Calculated properties

* CdGeTeO6 (P312): TASK calculated smallest direct gap 4.170 eV
* Au3Cu3Ga2 (Pmmm): DFT (r2SCAN) density 13.01 g/cm³, mean distance to the nearest neighbour 2.691 Å, lattice constant a 3.947 Å, lattice constant b 3.981 Å, lattice constant c 7.479 Å, mean distance from the Au site to its 12 nearest neighbours 2.764 Å
* Li2CdTe2 (P21/m): DFT (LDA) hole mass (harmonic mean over directions) 0.503 m_e
* CrRePt6 (P4/mmm): PET-OMat-S (machine-learned potential) lowest optical phonon at the zone centre (negative if imaginary) 78.74 cm⁻¹
* V7Mo (P4/mmm): DFT-PBEsol density of states within about 0.2 eV of the Fermi level 1.583 states/eV per atom
* In5As3S3 (Pmm2), +3.6% biaxial strain in the (010) plane: PBE0 calculated band gap 1.5 eV
* LuAgTeSe (P2/m): PET-MAD-S 1.6 (machine-learned potential) shear modulus (Hill average) 19.22 GPa, Young's modulus (Hill average) 51.19 GPa, Poisson's ratio (Hill average) 0.332, longitudinal speed of sound in a polycrystal 3.123 km/s, transverse speed of sound in a polycrystal 1.566 km/s, elastic Debye temperature 176.7 K
* Sr2La2NiW2O12 (R-3m): DFT-PBEsol (remark: doubtful) hole mass (harmonic mean over directions) 2.008 m_e
* A15 Mo3Pt (Pm-3n): HISS volume 15 Å³/atom; vs experiment: volume 15.50 Å³/atom (diffraction)
* Ti4CuNi (P4/mmm): DFT-PBEsol volume 14 Å³/atom
* MnFeCo2Ni4 (Pmm2), on the lattice of MnFePd2Ni4: DFT (r2SCAN) mean distance to the nearest neighbour 2.560 Å, mean distance from the Co site to its 12 nearest neighbours 2.586 Å
* Sr3SiO (Pnma), +2.4% biaxial strain in the (001) plane, other dimensions held: DFT-PBEsol hole mass (harmonic mean over directions) 0.210 m_e, energy relative to the unstrained cell 9.458 meV/atom, mean in-plane stress, positive in tension 2.461 GPa
* MgCu2SiSSe3 (Cm), +1.6% biaxial strain in the (001) plane: MS2 hole mass (harmonic mean over directions) 0.543 m_e
* NbNi2 (Fd-3m): PBEsol+DMFT largest lasting moment of a d shell in the paramagnet 0.299 μB, largest instantaneous moment of a d shell 1.781 μB, mass enhancement of the quasiparticles 1.363
* Sr2LiCuP2 (Pmm2): DFT-PBEsol volume 21 Å³/atom
* CoPt (P-3m1): PET-OMat-S (machine-learned potential) shear modulus (Hill average) 77.12 GPa, Young's modulus (Hill average) 206.4 GPa, elastic constant C11 371.2 GPa, elastic constant C12 157.0 GPa, elastic constant C13 134.1 GPa, elastic constant C33 324.2 GPa; vs experiment: CoPt (phase not stated): Young's modulus 196.13 GPa (tempered after quenching, partly ordered)
* Mg7Se5Te2 (R3m), +2% uniaxial strain along [11-20], other dimensions held: hybrid DFT (HSE06) calculated smallest direct gap 2.374 eV
* marcasite FeS2, -1.2% uniaxial strain along [010]: DFT (r2SCAN) hole mass (harmonic mean over directions) 0.741 m_e, energy relative to the unstrained cell 2.671 meV/atom, uniaxial stress, positive in tension -5.151 GPa
* beta′-TiCu4, +4.5% biaxial strain in the (001) plane: DFT-PBEsol calculated band gap 0.0 eV
* Ag3CuSe2 (R32): DFT-PBEsol density of states within about 0.2 eV of the Fermi level 0.052 states/eV per atom
* Sr2Ca2Ga3GeN4 (Pm): DFT-PBEsol volume 17 Å³/atom
* hexagonal CaH2, started as Cmcm: OFR2 onset of strong absorption (10 per μm) 2.769 eV, reflectance at 589 nm 17.97 %, refractive index at 589 nm 2.472, extinction coefficient at 589 nm 0.000, refractive index at 193 nm 1.140, extinction coefficient at 193 nm 1.572
* CoRu2Ni3Si6 (P4mm): MACE-MPA-0 (machine-learned potential) volume 12 Å³/atom
* Ag12In3Sn (P4/mmm): DFT-PBEsol (remark: without LO-TO splitting) highest zone-center phonon frequency 156 cm-1